tetragonal AuBa₂CuO₄ (P4/mmm), -2% (100) biaxial strain by DFT (r2SCAN) -> V/N 16.4 Å³ per atom
FeCoNi2 (P4/mmm), -1% biaxial strain in the (001) plane by DFT (r2SCAN) -> V/N 10.7 Å³ per atom
orthorhombic RuTa₂W₂ (Fmmm) by SOGGA11 -> V/N 16.6 Å³ per atom
V3GaO8 (Cm), -3.6% uniaxial strain along [010] by SevenNet-l3i5 (machine-learned potential) -> V/N 11.9 Å³ per atom
orthorhombic BaI₂O₄ (Ccce) by DFT (r2SCAN) -> V/N 21.4 Å³ per atom
tetragonal ordered Mg₀.₅Zn₀.₅Te (I4̄2d), +0.5% (110) biaxial strain by HSEsol+SOC -> V/N 30.6 Å³ per atom
monoclinic CH₂ClF (HCFC-31) (P2₁) by r2SCAN+D3(BJ) (remark: doubtful: two programs disagree under rVV10) -> V/N 13.0 Å³ per atom [observed: volume 13.39 Å³/atom (30 K, diffraction)]
MoAu (Pmmn) by DFT (LDA) -> V/N 16.0 Å³ per atom
LaBiAl2O6 (R3), +1% biaxial strain in the (0001) plane by MACE-MPA-0 (machine-learned potential) -> V/N 11.5 Å³ per atom
monoclinic LiSe₈ (C2/m) by DFT (LDA) -> V/N 23.4 Å³ per atom
tetragonal AuGa₂La₃ (P4/mmm) by hybrid DFT (HSE06) -> V/N 27.0 Å³ per atom
AlSiCN (P3m1) by MS2 -> V/N 10.5 Å³ per atom
rhombohedral Cd₃SnTe₄ (R3̄m) by DFT (r2SCAN) -> V/N 29.0 Å³ per atom
tetragonal AgAu₂Ga (I4/mmm) by DFT (r2SCAN) -> V/N 17.1 Å³ per atom
cubic NbPRu (F4̄3m) by optB88-vdW -> V/N 16.8 Å³ per atom
tetragonal ordered TaSi₁.₅Ge₀.₅C₂ (I4̄m2) by PET-OMat-S (machine-learned potential) -> V/N 13.8 Å³ per atom